V substituting for Nb in Rb2NbCl6 (Fm-3m) (1 in 4) was studied in r²SCAN, where its unit cell dimension a equals 10.07 angstrom and its relative variation of the volume per atom equals 0.135 %.
Ti on the Y site (17-fold site) in Si3Y (I4/mmm) (1 in 8) was studied in HSE, where its density of states within about 0.4 eV of the Fermi energy equals 0.334 states/eV per atom.
Within r²SCAN, the (101) surface plane of CSb2Ti6 (Fm-3m) (14.3 Å film) (remark: doubtful) is found to have a work function of 4.0 eV.
Within GGA-PBEsol, Al on the vanadium site in vanadium(IV) oxyfluoride (Cc) (1 in 8) is found to have a unit cell dimension a of 9.007 angstrom, a length of lattice vector b of 5.263 angstrom, a cell parameter along the c axis of 5.263 angstrom, an average distance from the dopant site to its nearest neighbor of 1.824 angstrom and a relative variation of the volume per atom of -2.094 %.
Cu on the Zn site in Cd3S3SeZn (Cm) (1 in 4) was studied in GGA-PBEsol (remark: doubtful: the moment doesn't fit the electron count, so bands are partly filled on this k-mesh), where its total spin moment m_s of the cell equals 0.555 μB and its highest spin magnetic moment among all atomic sites equals 0.163 μB.
Sc on the Sr site (site 3 of 4) in Ca3Sr7 (C2/m) (2.86% Sc) was studied in r²SCAN, where its unit cell dimension a equals 21.27 angstrom, its length of lattice vector b equals 5.916 angstrom, its cell parameter along the c axis equals 8.353 angstrom, its average nearest-neighbor distance at the 12-coordinate dopant site equals 4.028 angstrom and its relative variation of the volume per atom equals -1.702 %.
A neutral vacant In site (site 1 of 4) in As3GaIn4Sb2 (Cm) (30-atom cell, from the pure elements) was studied in HSE (remark: doubtful: it includes the strain energy of another functional's geometry), where its formation energy E_f equals 3.2 eV.
A neutral vacant In site (site 2 of 2) in In3N8Sc5 (P2/m) (32-atom cell) was studied in GGA-PBEsol, where its theoretical maximum gap around the Fermi energy equals 0.877 eV and its theoretical energy separation between the highest filled and lowest empty states equals 0.000 eV.
Within rev-vdW-DF2, AlMn3Nb2 (P6_3/mmc) is found to have a magnetization M of 0.3 Bohr magnetons per atom.
The (100) surface plane of MgSbZr (P4/nmm) (10.8 Å film) was studied in HSE12+SOC, where its theoretical E_g equals 0.0 eV.
Within MACE-MPA-0 (machine-learned potential), Fe4SSb4Se3 (P1) is found to have a Voigt–Reuss–Hill shear modulus of 77.04 GPa, a Hill Young's modulus E_H of 188.5 GPa, a highest phonon frequency at q = 0 for the cell used in the calculation of 342.2 1/cm, a mixing energy relative to FeSbSe and FeSbS in the P21/c structure of 7.631 meV atom⁻¹, a polycrystalline Poisson's ratio ν (Hill average) of 0.223 and a polycrystalline longitudinal sound velocity of 5.312 km s⁻¹.
HfTe4 (C2/c) was studied in MS-B86bl, where its density of states within about 0.4 eV of the Fermi energy equals 0.255 states/eV per atom.
The (110) surface plane of NiPdSnTi (F-43m) (11.0 Å film) was studied in WC (remark: doubtful: it includes the strain energy of another functional's geometry), where its surface energy per unit area equals 1.6 J m-2.
Within r²SCAN, a neutral vacant Te site (site 3 of 6) in Hg3Te8Zn5 (Cm) (32-atom cell, from the pure elements) is found to have a formation energy E_f of 3.3 eV.
A neutral F vacancy in a sheet of ZrP2O6F2 (33-atom cell) was studied in WC (remark: doubtful), where its IP equals 6.2 eV.
The (100) surface of U2Co2In (P4/mbm) (11.0 Å film) was studied in GGA-PBEsol, where its magnetization M equals 0.3 Bohr magnetons per atom.
The (001) surface plane of NbRh (P2/m) (4.5 Å film) was studied in r²SCAN, where its theoretical E_g equals 0.0 eV. Experiment gives bulk NbRh (L1_0, P4/mmm) a band gap of 0 eV (a metal, no gap).
Within vdW-DF, Au on the Zn site (12-fold site) in NZn3Zr3 (Fd-3m) (1 in 12) (remark: doubtful: it includes the strain energy of another functional's geometry) is found to have a substitution energy of -0.3 eV.
Within PBEsol+D3, beta-trisilicon tetranitride (P6_3/m) (remark: doubtful: it includes the strain energy of another functional's geometry) is found to have a ΔH_f of -1.2 eV per atom. Measurements on it find a formation enthalpy of -828 kJ/mol (powder, 298.15 K, fluorine combustion calorimetry).
Within HISS+SOC, a 2D form of CdISb (P2_1/m) (1 layer) is found to have a theoretical E_g of 1.2 eV.
F6Fr2LuRb (Fm-3m) was studied in HISS, where its theoretical min. direct gap equals 8.635 eV.
Within MS-B86bl, the (001) surface of VGa2Al8 (P-1) (6.9 Å film) is found to have a theoretical E_g of 0.0 eV.
Within PET-OMat-S (machine-learned potential), a neutral Y antisite on the Pd site (next to 8 Pd and 4 Y) in LaPd6Y (P4/mmm) (32-atom cell, from the pure elements) is found to have a formation energy E_f of 0.3 eV.
The (11-20) surface of YScSe2 (R3m) (7.6 Å film) was studied in HSE, where its work function equals 3.1 eV.
CuIn4Y5 (P4/mmm) was studied in PET-OMat-S (machine-learned potential), where its C44 equals 41.39 GPa, its polycrystalline Poisson's ratio ν (Hill average) equals 0.284, its polycrystalline longitudinal sound velocity equals 3.924 km s⁻¹, its S-wave velocity of the polycrystalline material equals 2.155 km s⁻¹ and its elastic Debye temperature θ_D equals 242.9 K.
Within GGA-PBEsol, the (001) surface plane of CuGe2Sr2 (C2/m) (9.9 Å film) is found to have a work function of 2.9 eV.
Within PET-OMat-S (machine-learned potential), Sr on the Yb site in Os2Yb (P6_3/mmc) (1 in 12) is found to have a substitution energy of 2.4 eV.
S3SbSi (R-3) was studied in SevenNet-l3i5+D3(BJ) (machine-learned potential), where its ΔH_f equals -0.5 eV per atom.
Within rVV10, a neutral vacant Sb site in Bi2Sb2Se3Te3 (C2/m) (30-atom cell) (remark: doubtful: the moment doesn't fit the electron count, so bands are partly filled on this k-mesh) is found to have a total spin moment m_s of the cell of 1.213 μB and a highest spin magnetic moment among all atomic sites of 0.151 μB.
Within rev-vdW-DF2, Pd4Te (P-421c) is found to have a ΔH_f of -0.2 eV per atom.
A neutral vacant La site in La3ScSe8Y3 (R-3m) (30-atom cell) was studied in BEEF-vdW, where its density of states within about 0.4 eV of the Fermi energy equals 0.512 states/eV per atom.
AgAuO4Pd2 (P2/m) was studied in LC-ωPBE+SOC (remark: doubtful), where its theoretical maximum gap around the Fermi energy equals 5.262 eV and its theoretical energy separation between the highest filled and lowest empty states equals 5.262 eV.